First-principles data

SnGe [C2/m], ε_biax = +4.5% in the (010) plane
functional: DFT (LDA)
remark: without LO-TO splitting
ω_max(Γ): 168 1/cm

rock-salt caesium fluoride, +3% (001) biaxial strain, out-of-plane dimension fixed
functional: DFT-PBE
remark: without LO-TO splitting
ω_max(Γ): 103 1/cm
measured: CsF (Fm-3m): highest zone-centre phonon 127 cm⁻¹ (film, far-infrared transmission)

MgAlCH [P4/mmm], +1.5% uniaxial strain along [110], other dimensions held
functional: SevenNet-0 (machine-learned potential)
remark: doubtful: it relaxed to a cell whose proportions differ from the given one's by over 8%; without LO-TO splitting
ω_max(Γ): 1124 1/cm

In2SeS, 2D slab
functional: PET-MAD-S 1.6+D3(BJ) (machine-learned potential)
remark: without LO-TO splitting
ω_max(Γ): 286 1/cm